First-principles data

monoclinic ordered Ta<sub>1.5</sub>Nb<sub>0.5</sub>O<sub>5</sub> (Cm, #8), external pressure of 4 GPa
functional: r2SCAN
remark: doubtful
electron effective mass: 0.46 electron masses

cubic NbIrPb (F-43m, #216)
functional: MN15-L
electron effective mass: 0.22 electron masses

zinc-blende ZnTe
functional: PBEsol+D3(BJ)
electron effective mass: 0.09 electron masses
expt.: electron mass = 0.13 m_e

triclinic C<sub>14</sub>H<sub>12</sub>O<sub>8</sub>S<sub>4</sub> (P-1, #2)
functional: r2SCAN+D3(BJ)
remark: doubtful: the result may have an error that comes from the set-up or the analysis
electron effective mass: 3.14 electron masses

α-V<sub>2</sub>O<sub>5</sub>, [001]–[010] shear strain: +3%
functional: LDA
electron effective mass: 2.51 electron masses

rhombohedral NaLi<sub>2</sub>Rh<sub>3</sub>O<sub>6</sub> (R-3, #148)
functional: PBEsol
electron effective mass: 0.78 electron masses

SrCaTeO5 (P1)
functional: LMBJ
electron effective mass: 1.06 electron masses

orthorhombic Al<sub>2</sub>B<sub>4</sub>N<sub>3</sub>As<sub>3</sub> (Amm2, #38)
functional: r2SCAN+D3(BJ)
electron effective mass: 0.43 electron masses

rhombohedral Cu<sub>3</sub>TaS<sub>3</sub>Te (R3m, #160), ε_[1-100] = +2%, uniaxial
functional: r2SCAN
electron effective mass: 1.13 electron masses

monoclinic ordered Ba<sub>0.5</sub>Sr<sub>0.25</sub>Ca<sub>0.25</sub>S (P2/m, #10)
functional: GLLB-SC
remark: doubtful
electron effective mass: 0.47 electron masses

trigonal Cs<sub>2</sub>NaTa<sub>3</sub>O<sub>9</sub> (P-3m1, #164)
functional: PBEsol
remark: doubtful: the result may have an error that comes from the set-up or the analysis
electron effective mass: 0.42 electron masses

monoclinic Ca<sub>2</sub>AlNbO<sub>6</sub> (C2/m, #12)
functional: SCAN
electron effective mass: 1.18 electron masses

monoclinic ZrO<sub>2</sub> (P2<sub>1</sub>/c, #14)
functional: LAK
remark: doubtful: the k-points may have missed a band edge, or a crossing of bands
electron effective mass: 1.88 electron masses

tetragonal ordered Si<sub>0.5</sub>Ge<sub>0.5</sub>O<sub>2</sub> (I-4, #82), [100]–[001] shear strain: +5.4%
functional: LMBJ
electron effective mass: 0.74 electron masses

Al3GaSe6 (Cm)
functional: LDA
remark: doubtful
electron effective mass: 0.26 electron masses

monoclinic Al<sub>2</sub>Se<sub>3</sub>S<sub>2</sub> (Cm, #8), ε_[010] = +2%, uniaxial
functional: MGGAC
electron effective mass: 0.73 electron masses